LiSbSe$_2$ (R$\bar{3}$m, no. 166) / r2SCAN+D3(BJ) / electron effective mass m* 0.20 m_e
zinc-blende gallium antimonide (F$\bar{4}$3m, no. 216) / vdW-DF-C09 (remark: without LO-TO splitting) / highest optical phonon frequency at Γ 227 cm-1 [experiment: highest zone-centre phonon = 225.6 cm⁻¹ (zinc blende, Raman scattering)]